First-principles data

At the HSE06 level, Na2ZrO3 [C2/m] shows a calculated electronic band gap of 6.10 eV.
At the r2SCAN level, Ca4GeS5 [No. 79] shows a calculated electronic band gap of 2.46 eV.
At the HSE06 level, rubidium strontium cadmium oxide (Rb2SrCd2O4) [No. 12] shows a calculated electronic band gap of 2.67 eV.
According to HSE06, BaTiPoO6 [No. 149] has a calculated electronic band gap of 2.85 eV.
At the PBEsol level, the Zr-Cd compound ZrCd [No. 123] shows a calculated electronic band gap of 0.00 eV.
At the HSE06 level, Tl4OF2 [No. 166] shows a calculated electronic band gap of 0.12 eV.
According to r2SCAN+rVV10, LiSO3F [No. 12] has a calculated electronic band gap of 6.83 eV.
At the HSE06 level, barium calcium tungsten oxide (Ba2CaWO6) [No. 148] shows a calculated electronic band gap of 4.36 eV. When Ba2CaWO6 (I4/m) is measured, the optical gap is 3.6 eV (at room temperature, from the onset of optical absorption).
At the HSE06 level, cesium thallium iodide (Cs2TlI3) [No. 164] shows a calculated electronic band gap of 3.84 eV.
At the HSE06 level, CsGeVO4 [No. 156] shows a calculated electronic band gap of 3.75 eV.
At the r2SCAN level, the Mn-Be compound MnBe [No. 221] shows a calculated electronic band gap of 0.00 eV.
According to an optimally tuned hybrid with spin-orbit coupling, Sb3AsO6 [No. 166] has a calculated electronic band gap of 5.06 eV.
According to an optimally tuned hybrid with spin-orbit coupling, thallium barium sulfide (Tl2BaS2) [No. 166] has a calculated electronic band gap of 2.29 eV.
According to PBEsol, LiLa2SbO6 [R-3] has a calculated electronic band gap of 4.19 eV.
According to G0W0 with spin-orbit coupling, Bi2ScInO6 [R3] has a calculated electronic band gap of 4.03 eV.
According to r2SCAN, Cd(SCN)2 [No. 14] has a calculated electronic band gap of 2.92 eV.
According to HSE06, palladium zirconium chloride (PdZrCl6) [No. 15] has a calculated electronic band gap of 3.17 eV.
According to r2SCAN, the Mg-Hg-In compound Mg4HgIn [No. 38] has a calculated electronic band gap of 0.00 eV.
According to HSE06, NbSCl [No. 160] has a calculated electronic band gap of 1.32 eV.
At the r2SCAN level, Ac2Hf3O9 [C2/m] shows a calculated electronic band gap of 4.14 eV.
According to r2SCAN+rVV10, orthorhombic GeS2 [Fdd2] has a calculated electronic band gap of 2.72 eV. As measured, GeS2 (amorphous, glass) has an optical gap of 3.2 eV (approximate).
At the HSE06 level, SrMgZn4P4 [C2/m] shows a calculated electronic band gap of 1.24 eV.
According to r2SCAN, the Hf-Zn-Al compound HfZnAl2 [No. 152] has a calculated electronic band gap of 0.00 eV.
At the DD-RSH-CAM with spin-orbit coupling level, rubidium hydride (RbH) [No. 63] shows a calculated electronic band gap of 5.28 eV. In the lab, RbH (Fm-3m) shows an optical gap of 4.91 eV (at an unstated temperature, by optical transmission).
According to r2SCAN, the Y-Mo-Pb compound Y2Mo3Pb4 [No. 71] has a calculated electronic band gap of 0.00 eV.
At the HSE06+D3 level, rhombohedral BiI3 [R-3] shows a calculated electronic band gap of 3.03 eV. Experimentally, it has an optical gap of 1.67 eV (rhombohedral R-3, single crystal).
According to PBEsol, NaNO3 [Cc] has a calculated electronic band gap of 3.13 eV.
At the HSE06 level, Na3H(CN2) [No. 194] shows a calculated electronic band gap of 4.08 eV.
At the HSE06 level, PbI2 [P21/c] shows a calculated electronic band gap of 2.86 eV. Experiment gives PbI2 (hexagonal, P-3m1) a band gap of 2.3 eV (300 K, direct).
At the r2SCAN level, HfTiO4 [P2/c] shows a calculated electronic band gap of 3.54 eV. As measured, HfTiO4 (orthorhombic, Pbcn) has an optical gap of 3.42 eV (film, annealed, indirect allowed transition, XPS Hf:Ti 0.38:0.62, optical absorption).
According to HSE06, NaSrBiF6 [P3] has a calculated electronic band gap of 6.59 eV.
At the r2SCAN level, yttrium platinum silicide (Y4Pt3Si) [No. 26] shows a calculated electronic band gap of 0.00 eV.